hexagonal Mg1 Pb1 S1 Se1 (P-6m2, hexagonal), neutral S_Se, 32 atoms/cell by HSE06 hybrid DFT → calculated maximum gap around the Fermi energy 1.232 eV, calculated E_LUMO − E_HOMO 1.232 eV
trigonal Ca3 S1 Te2 (P-3m1, trigonal) by HSE06 hybrid DFT → calculated maximum gap around the Fermi energy 2.086 eV, calculated E_LUMO − E_HOMO 2.086 eV
ordered In0.875Ga0.125Se, neutral Ga_Se (site 3 of 4) in a sheet, 32 atoms/cell by HSE06 hybrid DFT (remark: doubtful) → calculated maximum gap around the Fermi energy 0.601 eV, total magnetic moment per cell 0.000 μB, largest atomic spin magnetic moment 0.000 μB
cubic Be1 Cd3 S4 (P-43m, cubic) by HSE06 hybrid DFT → calculated maximum gap around the Fermi energy 2.790 eV, calculated E_LUMO − E_HOMO 2.790 eV
monoclinic ordered Sc0.5In0.5N (C2/c, monoclinic), neutral V_N (next to 4 In and 2 Sc), 32 atoms/cell by HSE06 hybrid DFT → calculated maximum gap around the Fermi energy 0.771 eV, calculated E_LUMO − E_HOMO 0.000 eV
monoclinic Al2 N8 Zn3 Zr3 (Cm, monoclinic), S_N (site 5 of 6), 1-in-16 replacement by r²SCAN+rVV10 → calculated maximum gap around the Fermi energy 1.831 eV, calculated E_LUMO − E_HOMO 0.000 eV
rhombohedral BiAlO3, Y_Bi, x_Y = 25% by HSE06 hybrid DFT → calculated maximum gap around the Fermi energy 4.451 eV, calculated E_LUMO − E_HOMO 4.451 eV
YScO3 (Pnma) by mBEEF → calculated maximum gap around the Fermi energy 5.170 eV, calculated E_LUMO − E_HOMO 5.170 eV [measured: YScO3 (amorphous): band gap 6.0 eV (film)]
Cd2Zn3Te5 (R3m) by HSE06 hybrid DFT → calculated maximum gap around the Fermi energy 1.712 eV, calculated E_LUMO − E_HOMO 1.712 eV [measured: Cd0.4Zn0.6Te (alloy, zinc blende, F-43m): optical gap 1.7 eV (film, direct; thermally evaporated, annealed at 400 C in Ar, UV-VIS-NIR spectroscopy)]
monoclinic O4 W1 Zn2 (C2/c, monoclinic), S_O (3-fold site), 1-in-16 replacement by DD-r²SCANH → calculated maximum gap around the Fermi energy 2.001 eV, calculated E_LUMO − E_HOMO 2.001 eV
orthorhombic Al6 In1 N7 (Imm2, orthorhombic), Mg_Al (site 2 of 3), x_Mg = 8.33% by DD-r²SCANH → calculated maximum gap around the Fermi energy 2.904 eV, calculated E_LUMO − E_HOMO 0.000 eV, total magnetic moment per cell 1 μB, largest atomic spin magnetic moment 0.326 μB
tetragonal ordered Sn0.25Si0.25Ge0.5 (P-4m2, tetragonal), Pb_Si (site 1 of 2), 1-in-8 replacement by HSE06 hybrid DFT → calculated maximum gap around the Fermi energy 0.360 eV, calculated E_LUMO − E_HOMO 0.360 eV
tetragonal Cd3 Se4 Sn1 (I-42m, tetragonal), Al_Sn, 1-in-4 replacement by WC → calculated maximum gap around the Fermi energy 0.374 eV, calculated E_LUMO − E_HOMO 0.000 eV
orthorhombic Cr1 Cu1 O2 (Cmcm, orthorhombic) by DD-PBE0 → calculated maximum gap around the Fermi energy 2.523 eV, calculated E_LUMO − E_HOMO 2.523 eV, largest atomic spin magnetic moment 2.772 μB [measured: Cr1 Cu1 O2 (R-3m): ordered moment 2.8 μB (single crystal, for Cr, 5 K, neutron diffraction); Cr1 Cu1 O2 (R-3m): band gap 3.2 eV]
cubic Li2 O1 (Fm-3m, cubic), Zr_Li, 1-in-32 replacement by HSE06 hybrid DFT → calculated maximum gap around the Fermi energy 4.482 eV, calculated E_LUMO − E_HOMO 0.000 eV [measured: undoped Li2 O1 (Fm-3m): band gap 8.0 eV]
2H-YCuO2 (P63/mmc), Lu substituting for Y, 1 in 8 by HSE06 hybrid DFT → calculated maximum gap around the Fermi energy 3.947 eV, calculated E_LUMO − E_HOMO 3.947 eV [measured: undoped YCuO2 (phase not stated): optical gap 3.5 eV]